Computed values

DFT (r2SCAN) predicts that Mo<sub>2</sub>PdSi<sub>3</sub> (Amm2) has a crystal density of 7.557 g cm⁻³, an average nearest-neighbor distance ⟨d<sub>NN</sub>⟩ of 2.551 angstrom, a unit-cell edge length a of 4.496 angstrom, a b of 4.503 angstrom, a lattice constant c of 8.306 angstrom and a mean distance between the palladium site and the 10 closest atoms of 2.684 angstrom.

Measurements on NiTe (P63/mmc) find a density of 8.37 g/cm³ (NiAs type, X-ray density, X-ray powder diffraction) and a = 3.96, c = 5.37 Å (NiAs type (B8)). DFT (PBEsol) predicts that NiAs-type nickel monotelluride (P6<sub>3</sub>/mmc) has a crystal density of 8.741 g cm⁻³, an average nearest-neighbor distance ⟨d<sub>NN</sub>⟩ of 2.613 angstrom, a lattice constant c of 5.184 angstrom and a mean distance between the nickel site and the 6 closest atoms of 2.620 angstrom.

As measured, Na3As (P63/mmc) has a density of 2.328 g/cm³ (hexagonal) and a = 5.09, c = 8.98 Å (Na3As type). DFT (PBEsol) gives trisodium arsenide (Na<sub>3</sub>As) (P6<sub>3</sub>/mmc) a crystal density of 2.435 g cm⁻³, an average nearest-neighbor distance ⟨d<sub>NN</sub>⟩ of 2.931 angstrom, a unit-cell edge length a of 5.030 angstrom, a lattice constant c of 8.958 angstrom and a mean distance between the arsenic site and the 11 closest atoms of 3.118 angstrom.

DFT (r2SCAN) predicts that TiMo<sub>2</sub>Ru (Immm) has a crystal density of 9.383 g cm⁻³, an average nearest-neighbor distance ⟨d<sub>NN</sub>⟩ of 2.661 angstrom, a unit-cell edge length a of 3.109 angstrom, a b of 4.320 angstrom, a lattice constant c of 8.981 angstrom and a mean distance between the molybdenum site and the 14 closest atoms of 2.875 angstrom.

DFT (PBEsol) gives HfNb (Cmmm) a crystal density of 11.76 g cm⁻³, an average nearest-neighbor distance ⟨d<sub>NN</sub>⟩ of 2.909 angstrom, a unit-cell edge length a of 3.354 angstrom, a b of 4.809 angstrom, a lattice constant c of 4.753 angstrom and a mean distance between the hafnium site and the 8 closest atoms of 2.920 angstrom.

DFT (r2SCAN) gives Cd<sub>2</sub>Si<sub>2</sub>P<sub>3</sub>As (C2) a crystal density of 4.258 g cm⁻³, an average nearest-neighbor distance ⟨d<sub>NN</sub>⟩ of 2.345 angstrom, a unit-cell edge length a of 12.01 angstrom, a b of 5.730 angstrom, a lattice constant c of 5.770 angstrom and an angle β between the conventional lattice vectors a and c of 118.2 degrees.

DFT (PBEsol) predicts that BaEu<sub>4</sub>La (P4/mmm) has a crystal density of 6.165 g cm⁻³, an average nearest-neighbor distance ⟨d<sub>NN</sub>⟩ of 3.720 angstrom, a unit-cell edge length a of 3.819 angstrom, a lattice constant c of 16.32 angstrom and a mean distance between the lanthanum site and the 12 closest atoms of 3.731 angstrom.

When CaCu2S2 (P-3m1) is measured, a = 3.94, c = 6.523 Å (single crystal, single-crystal X-ray diffraction). hybrid DFT (HSE06) predicts that CaCu2S2 (P-3m1) has a crystal density of 4.396 g cm⁻³, an average nearest-neighbor distance ⟨d<sub>NN</sub>⟩ of 2.484 angstrom, a unit-cell edge length a of 3.934 angstrom, a lattice constant c of 6.520 angstrom and a mean distance between the calcium site and the 6 closest atoms of 2.817 angstrom.

DFT (r2SCAN) predicts that La<sub>2</sub>CuSi (Pmmm) has a crystal density of 6.143 g cm⁻³, an average nearest-neighbor distance ⟨d<sub>NN</sub>⟩ of 3.182 angstrom, a unit-cell edge length a of 3.503 angstrom, a b of 3.905 angstrom, a lattice constant c of 7.302 angstrom and a mean distance between the copper site and the 14 closest atoms of 3.421 angstrom.

DFT (PBEsol) gives Au<sub>2</sub>ZnSiSe<sub>2</sub>Te<sub>2</sub> (C2) (remark: doubtful) a crystal density of 7.434 g cm⁻³, an average nearest-neighbor distance ⟨d<sub>NN</sub>⟩ of 2.441 angstrom, a unit-cell edge length a of 13.26 angstrom, a b of 6.114 angstrom, a lattice constant c of 5.285 angstrom and an angle β between the conventional lattice vectors a and c of 110.1 degrees.

hybrid DFT (HSE06) gives La<sub>7</sub>YSe<sub>12</sub> (C2) a crystal density of 4.843 g cm⁻³, an average nearest-neighbor distance ⟨d<sub>NN</sub>⟩ of 2.953 angstrom, a unit-cell edge length a of 8.832 angstrom, a b of 25.66 angstrom, a lattice constant c of 7.477 angstrom and an angle β between the conventional lattice vectors a and c of 125.6 degrees.

DFT (r2SCAN) predicts that Sr<sub>2</sub>AgAu<sub>3</sub>Al<sub>6</sub> (P-6m2) has a crystal density of 7.177 g cm⁻³, an average nearest-neighbor distance ⟨d<sub>NN</sub>⟩ of 2.796 angstrom, a unit-cell edge length a of 5.653 angstrom, a lattice constant c of 8.659 angstrom, an average nearest-neighbor distance around Ag (CN = 6) of 2.725 angstrom and an average nearest-neighbor distance around Au (CN = 6) of 2.706 angstrom.

DFT (r2SCAN) gives Al<sub>2</sub>PTaO<sub>8</sub> (Cmmm) a crystal density of 5.971 g cm⁻³, an average nearest-neighbor distance ⟨d<sub>NN</sub>⟩ of 1.798 angstrom, a unit-cell edge length a of 6.122 angstrom, a b of 6.239 angstrom, a lattice constant c of 5.735 angstrom and a mean distance between the tantalum site and the 6 closest atoms of 1.969 angstrom.

DFT (r2SCAN) gives Zr<sub>4</sub>TiIn (P4/mmm) a crystal density of 6.633 g cm⁻³, an average nearest-neighbor distance ⟨d<sub>NN</sub>⟩ of 3.086 angstrom, a unit-cell edge length a of 3.138 angstrom, a lattice constant c of 13.41 angstrom and a mean distance between the indium site and the 12 closest atoms of 3.172 angstrom.

DFT (r2SCAN) predicts that MoGa3 (Pm-3m) has a crystal density of 8.257 g cm⁻³, an average nearest-neighbor distance ⟨d<sub>NN</sub>⟩ of 2.789 angstrom, a unit-cell edge length a of 3.944 angstrom and a mean distance between the gallium site and the 12 closest atoms of 2.789 angstrom.

Experiment gives BaPtSi3 (I4mm) a = 4.401, c = 10.013 Å (BaNiSn3 type). DFT (r2SCAN) gives BaPtSi<sub>3</sub> (I4mm) a crystal density of 7.017 g cm⁻³, an average nearest-neighbor distance ⟨d<sub>NN</sub>⟩ of 2.651 angstrom, a unit-cell edge length a of 4.421 angstrom, a lattice constant c of 10.09 angstrom and a ⟨d<sub>NN</sub>⟩ for Si of 2.498 angstrom.